Calculated properties

RbHgBr3 (Pm-3m) | PET-OMat-S (machine-learned potential) | V/N: 36 Å³/atom
tetradymite-type Sb2SeTe2, +2% (0001) biaxial strain | PBE+D3(BJ) | V/N: 30 Å³/atom [experiment: unstrained Sb2SeTe2 (R-3m): volume 30.32 Å³/atom (302 K, diffraction)]